DFT results

With DFT (PBE), we obtain for TlAlPAs (space group P3m1) (constrained to the InAlPAs lattice) (remark: without LO-TO splitting) a highest-frequency Γ mode without LO–TO splitting of 381 cm-1.
Calculations on Pb2ZrSnO6 (space group P4/mmm) (external pressure of 8 GPa) with PET-OMAD-S (machine-learned potential) yield an atomic volume of 13.2 Å³/atom.
With DFT (PBEsol), we obtain for RuNiGe2 (space group P21/m) (-2.4% biaxial strain in the (001) plane) an atomic volume of 13.6 Å³/atom.
With DFT (PBEsol), we obtain for zinc blende AlN a Poisson's ratio (Voigt–Reuss–Hill average) of 0.247, an empirical-model Hv of 17.65 GPa, a longitudinal acoustic velocity (polycrystalline average) of 10.41 km s⁻¹, a speed of sound (shear waves, polycrystal) of 6.033 km s⁻¹ and a Debye temperature from elastic constants of 907.5 K. Experimentally, AlN (P63mc) has a Vickers hardness of 1225 kgf/mm² (298 K), a longitudinal speed of sound of 10400 m/s (single crystal, thickness extensional mode) and a Debye temperature of 1150 K (298 K). Experimentally, AlN (wurtzite, P63mc) has a Poisson's ratio of 0.239 and a transverse speed of sound of 6333 m/s.
With PBE+U, we obtain for Na7Co3V2O12 (space group C2) an a of 5.236 Å, a cell parameter along the b axis of 9.376 Å, a c of 10.91 Å and a β angle of the conventional unit cell of 99.90 degrees.
Calculations on MoSeTe (space group P-6m2) (+1% biaxial strain in the (0001) plane) with PBE+D3(BJ) yield an atomic volume of 22.0 Å³/atom.
With DFT (PBEsol), we obtain for Sn2Te3S (space group R-3m) (constrained to the Sn2Se3S lattice) a D(E) averaged from about 0.4 eV below to about 0.4 eV above EF of 0.512 states/eV per atom.
With SCAN, we obtain for rutile GeO2 (remark: doubtful: it includes the strain energy of another functional's geometry) an E_form of -1.87 eV/atom. Experiment gives it a formation enthalpy of -580.1 kJ/mol (298.15 K).
Calculations on CdSnO3 (space group Pnma) with DFT (LDA) yield a theoretical band gap of 0.86 eV. Experimentally, it has a band gap of 3.0 eV (powder).
With PET-OMAD-S (machine-learned potential), we obtain for In2AsP (space group P-4m2) a lowest zone-center optical phonon frequency (negative if imaginary) of 58.44 cm-1.
Calculations on Ta2NbCo9 (space group P4/mmm) (external pressure of 15 GPa) with DFT (PBE) yield a D(E) averaged from about 0.4 eV below to about 0.4 eV above EF of 0.997 states/eV per atom.
Calculations on ScBiAl2O6 (space group R32) with MACE-MPA-0 (machine-learned potential) yield an atomic volume of 10.5 Å³/atom.
With PBE+U, we obtain for Eu2Cu2RuP4 (space group Ibam) an E_form of -0.73 eV/atom.
Calculations on tetragonal perovskite BaTiO3 with DFT (PBEsol) yield a lowest zone-center optical phonon frequency (negative if imaginary) of -117.3 cm-1, a relative permittivity εr (electronic contribution, averaged over directions) of 6.207, a n_avg (long-wavelength limit, mean over directions) of 2.491 and a birefringence Δn (ne − no) of -0.160. In the lab, it shows an electronic permittivity of 5.8 (square of refractive index), a refractive index of 2.4 (perovskite) and a size of the birefringence of 0.07 (single crystal).
Calculations on CoPtPdNi (space group P4mm) with DFT (PBEsol) (remark: doubtful: it includes the strain energy of another functional's geometry) yield an E_form of -0.01 eV/atom.
With PBEsol+D3, we obtain for MgSiO3 (space group R32) (remark: doubtful: it includes the strain energy of another functional's geometry) an E_form of -2.84 eV/atom. When MgSiO3 (I) is measured, the formation enthalpy is -1548.9 kJ/mol, or -3.2107 eV/atom (298.15 K, HF solution calorimetry).